Simulation summary

When GaBP2 (P3m1) is calculated with GW (G₀W₀@PBE), the theoretical band gap is 1.07 eV.

We ran PBE0@PBE on B1 LiH and found that its theoretical band gap is 4.61 eV.

We ran GW (G₀W₀@PBE) on CuAu-type In0.5Ga0.5P (biaxially strained by -2% in the (001) plane) and found that its theoretical band gap is 1.71 eV. Experimentally, unstrained In0.5Ga0.5P (alloy, F-43m) has a band gap of 1.9 eV (295 K).

When SnAs (Fm-3m, #225) (at the lattice parameters of SnTe) is calculated with r²SCAN, the theoretical band gap is 0.00 eV.

When c-BN ([001] axis strained uniaxially by +1.2%) is calculated with HSE06@PBE, the theoretical band gap is 5.74 eV. As measured, unstrained BN (cubic (c-BN), F-43m) has a band gap of 6.35 eV.

We ran B3LYP on B2NP (P-4m2) and found that its theoretical band gap is 2.25 eV.

When ZnGeN2 (R-3m, #166) is calculated with PW91, the theoretical band gap is 0.81 eV. In the lab, ZnGeN2 (Pna21) shows a band gap of 3.2 eV (powder, diffuse reflectance at room temperature).

We ran HSE06@PBE on ZrSiC2 (P3m1, #156) ([11-20] axis strained uniaxially by -1.2%) and found that its theoretical band gap is 1.47 eV.

We ran B3PW91 on rock-salt BaSe (Fm-3m) (at 2 GPa) and found that its theoretical band gap is 3.13 eV. Measurements on BaSe (Fm-3m) at ambient pressure find a band gap of 3.7 eV.

When PtCs2C2 (P-3m1, #164) is calculated with HSE06@PBE, the theoretical band gap is 1.97 eV.

When layered hexagonal MoMgN2 (at p = 4 GPa) is calculated with r²SCAN, the theoretical band gap is 0.87 eV.

We ran HSE06@PBE on SnK2F6 (Fm-3m, #225) and found that its theoretical band gap is 7.93 eV.

When layered LiCoO2 (R-3m) is calculated with WC, the theoretical band gap is 1.01 eV.

When CuIn (P4/nmm, #129) (at the lattice parameters of TiCu) is calculated with r²SCAN, the theoretical band gap is 0.00 eV.

We ran PBE on rock-salt BaS (Fm-3m) (+1.5% biaxial strain in the (111) plane) and found that its theoretical band gap is 2.21 eV. Experiment gives unstrained BaS (rock salt, Fm-3m) a band gap of 3.8 eV (indirect).

When TiS2 (I41/amd, #141) is calculated with WC, the theoretical band gap is 0.00 eV. Experiment gives TiS2 (C6 (CdI2 type), P-3m1) an optical gap of 0.7 eV (298 K, near-stoichiometric, slightly Ti-rich).

We ran HSE06@PBE on PbF2 (Fm-3m) and found that its theoretical band gap is 5.69 eV. Experiment gives PbF2 (Fm-3m) a band gap of 5.0 eV (CaF2 type, approximate).

When C (R-3m, #166) (biaxially strained by -3% in the (0001) plane) is calculated with GFN1-xTB (tight binding), the theoretical band gap is 0.00 eV. Measurements on unstrained C (diamond, Fd-3m) find a band gap of 5.4 eV (300 K).

When HgLiN (F-43m, #216) is calculated with B3LYP (remark: doubtful: the k-mesh, or the interpolation on it, may be too coarse), the theoretical band gap is 0.41 eV.

When Ag (Fm-3m) (at 1.5 GPa) is calculated with PBE, the theoretical band gap is 0.00 eV. In the lab, Ag (Fm-3m) at ambient pressure shows a band gap of 0 eV (a metal, no gap).

We ran PBEsol on Li2CN2 (I4/mmm, #139) (at p = 6 GPa) and found that its theoretical band gap is 3.76 eV.

We ran LDA on Ba2Cl3F (Pn-3m, #224) and found that its theoretical band gap is 5.28 eV.

We ran PBEsol0 on B2PSb (P-4m2, #115) (at p = 6 GPa) and found that its theoretical band gap is 1.88 eV.

We ran AM05 on 3C-GaP (biaxially strained by +1.6% in the (001) plane) and found that its theoretical band gap is 1.30 eV. In experiments on unstrained GaP (zincblende, F-43m), the band gap is 2.25 eV (300 K).